Calculated properties

When a Ru substitutional on Si (RuSi) in C40 MoSi2 (1 in 18) is calculated with r2SCAN meta-GGA, the substitution energy is 2.00 eV. When a Sc substitutional on Ca (ScCa) in calcium copper oxide CaCuO2 (P4/mmm, tetragonal) (1 in 8) is calculated with HSE06 hybrid DFT, the substitution energy is -1.75 eV. When the (11-20) facet of Pb2SnSeTe2 (P3m1, trigonal) (4.4 Å film) is calculated with GGA-PBEsol, the surface energy per unit area is 0.26 J/m2. We ran GGA-PBEsol on the scandium hafnium manganese selenide Sc3Hf3MnSe2 (P-62m, hexagonal) and found that its density of states N(E) averaged over approximately EF ± 0.4 eV is 0.960 states/eV per atom. We ran r2SCAN meta-GGA on the zinc vanadium oxide ZnVO3 (Cmcm, orthorhombic) and found that its maximum spin magnetic moment on a single atom is 0.794 μB. When the silver oxide AgO (P42/mmc, tetragonal) is calculated with DFT-LDA, the volume per atom is 13.8 A^3/atom. Measurements on AgO (C2/c) find a volume of 13.33 Å³/atom (diffraction). When a neutral Al-on-Ti antisite (AlTi) in intermetallic TiAl7 (P2/m, monoclinic) (32-atom cell, Ti-rich) is calculated with HSE06 hybrid DFT (remark: doubtful: it includes the strain energy of another functional's geometry), the E_form is 1.02 eV. We ran r2SCAN meta-GGA on a Ta substitutional on Ti (TaTi) (site 2 of 2) in titanium gallium carbide Ti8GaC4 (C2/m, monoclinic) (1 in 16) and found that its substitution energy is 0.22 eV. When Co substituting for Cu in CuBS2 (I-42d) (1 in 8) is calculated with HSE06 hybrid DFT (remark: doubtful), the computed largest gap near EF is 1.688 eV. In the lab, CuBS2 (I-42d) shows an optical gap of 3.61 eV (at an unstated temperature, by diffuse reflectance, on a powder). We ran r2SCAN+rVV10 on double perovskite Sr2CoWO6 (I4/m, tetragonal) (remark: not the ground state) and found that its volume per atom is 12.2 A^3/atom. In the lab, Sr2CoWO6 (P21/c) shows a volume of 12.39 Å³/atom (diffraction). We ran SevenNet-0 (machine-learned potential) on a neutral Hf vacancy defect (VHf) (next to 4 Hf and 12 Mn) in intermetallic Hf3Mn8Al (P3m1, trigonal) (36-atom cell, from the pure elements) and found that its E_form is 3.31 eV. When a neutral Al vacancy defect (VAl) in strontium aluminum arsenide SrAl2As2 (P63/mmc, hexagonal) (40-atom cell, from the pure elements) is calculated with DFT-LDA (remark: doubtful: it includes the strain energy of another functional's geometry), the E_form is 2.87 eV. We ran GGA-PBEsol on the (10-10) facet of yttrium platinum aluminum silicide Y3PtAl3Si2 (P-62m, hexagonal) (17.8 Å film) and found that its computed electronic band gap is 0.00 eV. When a neutral Ti vacancy defect (VTi) in ordered Zr2.5Ti0.5Zn2 (P4/mmm, tetragonal) (40-atom cell, from the pure elements) is calculated with vdW-DF (remark: doubtful: it includes the strain energy of another functional's geometry), the E_form is 1.42 eV. We ran r2SCAN meta-GGA on a neutral Sc vacancy defect (VSc) (site 2 of 2) in yttrium scandium aluminum oxide YSc2AlO6 (R3, rhombohedral) (40-atom cell) and found that its computed largest gap near EF is 4.258 eV and its computed energy gap between occupied and unoccupied states is 0.425 eV. When the (110) facet of intermetallic HfTiNbSn (P4mm, tetragonal) (9.9 Å film) is calculated with r2SCAN+SOC, the work function Φ is 4.40 eV.